Simulation summary

InAl3O6 (R3, No. 146) by DFT-r2SCAN => theoretical minimum direct energy gap 4.560 eV
Ge3SiO8 (C2, No. 5), under uniaxial strain of +1% in the [100] direction by HSE06@PBE => theoretical minimum direct energy gap 5.485 eV
Zn3SiO5 (P4/nmm, No. 129), (001) plane strained biaxially by +1%, remaining dimensions unchanged by PBE0@PBE => theoretical minimum direct energy gap 4.071 eV
KNbO3 (Pm-3m), +2.25% biaxial strain in the (001) plane by AM05 => theoretical minimum direct energy gap 2.074 eV
Tl2LiBiCl6 (P4/mmm, No. 123) by DFT-PBE => theoretical minimum direct energy gap 1.614 eV
Cd2ZnS2Se (Imm2, No. 44), (010) plane strained biaxially by -2.4%, remaining dimensions unchanged by HSE06@PBE => theoretical minimum direct energy gap 1.840 eV
InGaMgO4 (R3m, No. 160) by HSEsol => theoretical minimum direct energy gap 3.502 eV
Ba2ZnO3 (C2/c, No. 15) by revPBE+D3(BJ) => theoretical minimum direct energy gap 3.119 eV
12R-plumbous iodide by PBE0 => theoretical minimum direct energy gap 3.511 eV [experiment: PbI2 (P-3m1): band gap 2.55 eV]
GeSi3 (P2/m, No. 10), biaxially strained by +1.6% in the (001) plane by HSE06@PBE (remark: doubtful: a single step from semilocal orbitals may not be sound here) => theoretical minimum direct energy gap 0.647 eV
Ca3AsCl3 (Pm-3m, No. 221) by DFT-r2SCAN => theoretical minimum direct energy gap 2.202 eV
Cu2AlGaO4 (P-3m1, No. 164) by GW (G₀W₀@PBE) => theoretical minimum direct energy gap 2.991 eV
Ga3AlN4 (P-4m2) by DFT (LDA) => theoretical minimum direct energy gap 2.362 eV [experiment: Ga3AlN4 (alloy, P63mc): band gap 3.95 eV (film, 106 nm, 300 K, spectroscopic ellipsometry)]
manganese selenophosphate (MnPSe3) (R-3, No. 148), at 8 GPa by DFT (LDA) (remark: doubtful: the gap is so narrow that the bands may be crossed or inverted) => theoretical minimum direct energy gap 0.359 eV [experiment: MnPSe3 (rhombohedral van der Waals layered, R-3) at ambient pressure: band gap 2.27 eV (optical absorption)]
zinc monoselenide (ZnSe) (P4/nmm, No. 129), (001) plane strained biaxially by +3%, remaining dimensions unchanged by HSE06+D3(BJ) => theoretical minimum direct energy gap 2.308 eV [experiment: unstrained ZnSe (F-43m): band gap 2.69 eV (direct)]
cubic sodium monosulfide, biaxially strained by -0.8% in the (001) plane by HSE06@PBE => theoretical minimum direct energy gap 3.421 eV
MoSSe (P-3m1, No. 164) by optB86b-vdW => theoretical minimum direct energy gap 1.551 eV
Cs2PdI6 (Fm-3m, No. 225), under uniaxial strain of -1% in the [110] direction by DFT-HSE06 => theoretical minimum direct energy gap 0.441 eV
orthorhombic perovskite strontium zirconium trioxide (Pnma, No. 62) by HSE06@PBE => theoretical minimum direct energy gap 5.761 eV
2H-copper aluminum dioxide, (0001) plane strained biaxially by +2.4%, remaining dimensions unchanged by PBE0 => theoretical minimum direct energy gap 5.111 eV
Ca2H3PO6 (P-62m, No. 189), uniaxially strained by +3.6% along [0001], zero transverse strain by DFT-PBEsol => theoretical minimum direct energy gap 1.410 eV
HfZrO4 (P-4m2), on the lattice of HfTiO4 by LDA+U => theoretical minimum direct energy gap 4.417 eV
MgPbZr2S6 (Pmm2, No. 25), biaxially strained by +1% in the (100) plane by DFT-PBE (remark: doubtful: the cells may differ in a second way, such as a distortion that only some of them made, so their differences needn't come from the stated change) => theoretical minimum direct energy gap 1.722 eV
orthorhombic tridymite (silicon(IV) oxide) (C222_1, No. 20) by DFT-PBE => theoretical minimum direct energy gap 5.623 eV [experiment: SiO2 (P42/mnm): optical gap 8.75 eV (single crystal, 290 K, optical absorption threshold)]
BaSrHf2O6 (Amm2, No. 38), biaxially strained by +2% in the (001) plane by mBJ => theoretical minimum direct energy gap 5.254 eV
SnGeO2 (P4/nmm, No. 129) by rVV10 => theoretical minimum direct energy gap 1.975 eV
Bi3SbS3Te3, sheet, strained +2% along both in-plane axes by HSE06@PBE => theoretical minimum direct energy gap 1.497 eV
GeSiO4 (F-43m), on the lattice of SnSiO4 by SCAN => theoretical minimum direct energy gap 2.798 eV
gallium monoselenide (GaSe), sheet, strained +0.8% along both in-plane axes by DFT-PBE => theoretical minimum direct energy gap 2.066 eV
GaAl2As3 (P3m1), +1.2% biaxial strain in the (0001) plane by GW (G₀W₀@PBE) => theoretical minimum direct energy gap 1.559 eV
RbZn2BO3H2 (R32, No. 155), in the RbZn2BO3F2 lattice by DFT-r2SCAN => theoretical minimum direct energy gap 4.636 eV
In3GaTe2Se2 (P3m1, No. 156), under uniaxial strain of +1% in the [1-100] direction by PBE+D3(BJ) (remark: doubtful: the gap is so narrow that the bands may be crossed or inverted) => theoretical minimum direct energy gap 0.115 eV